We ran MACE-MPA-0 (machine-learned potential) on Mg2Al3InO8 (space group Cm) and found that its mean atomic volume is 9.6 Å³/atom.

We ran MACE-MPA-0 (machine-learned potential) on K4Na3AgO4 (space group I-42m) and found that its mean atomic volume is 17.5 Å³/atom.

When Ca2PdAu (space group Fm-3m) is calculated with DFT-LDA, the mean atomic volume is 20.8 Å³/atom.

We ran r²SCAN on MgGaInSe2Te2 (space group C2) and found that its mean atomic volume is 30.6 Å³/atom.

When CaSnO3 (space group R-3) (+1% biaxial strain in the (0001) plane) is calculated with DFT-LDA, the mean atomic volume is 13.2 Å³/atom. Measurements on unstrained CaSnO3 (R-3) find a volume of 13.29 Å³/atom (diffraction).

We ran r²SCAN-L on AgIn (space group C2/m) and found that its mean atomic volume is 21.5 Å³/atom.

When MgAg2Cu (space group I4/mmm) (-1.2% biaxial strain in the (110) plane) is calculated with r²SCAN, the mean atomic volume is 15.8 Å³/atom.

When W (space group Ibam) is calculated with GFN1-xTB (tight binding), the mean atomic volume is 17.7 Å³/atom. Experimentally, W (Im-3m) has a volume of 15.85 Å³/atom (diffraction).